DFT results

GLLB-SC gives 3R-WS2 (R3m) a conduction-band effective mass of 0.54 m₀.

GGA-PBE predicts that the (010) surface plane of Mg2ZnO3 (Immm) (4.3 Å thick layer) has an average nearest-neighbour interatomic distance of 2.122 Å, a distance between the top and bottom atomic planes of the slab of 2.300 Å and a shortest nearest-neighbor distance of 2.111 Å.

HSE06@PBE predicts that a sheet of CdCl2 (R-3m) (2 layers) has a calculated Eg (direct) of 5.065 eV. Experiment gives bulk CdCl2 (R-3m) a band gap of 6.4 eV (single crystal, near-normal-incidence reflectance).

GGA-PBE predicts that a (100) thin film of TiSi2 (around 7 Å in thickness) has a calculated Eg of 0.00 eV.